Benchmark for Tl2MnGeTe4 (I-42m)

Lattice constant a: lab: 8.399 Å (175 K, diffraction) | calculated: HSE06 8.576 Å; PBEsol 8.314 Å
Lattice constant c: lab: 6.963 Å | calculated: PBEsol 6.776 Å; HSE06 7.029 Å
Volume: lab: 30.70 Å³/atom (175 K, diffraction) | calculated: PET-OMat-S (machine-learned potential) 32.63 Å³/atom; SevenNet-0 (machine-learned potential) 32.52 Å³/atom; MACE-MPA-0 (machine-learned potential) 32.97 Å³/atom; r2SCAN 32.17 Å³/atom; HSE06 32.31 Å³/atom; PBEsol 29.36 Å³/atom; PBE 32.44 Å³/atom; r²SCAN+rVV10 30.98 Å³/atom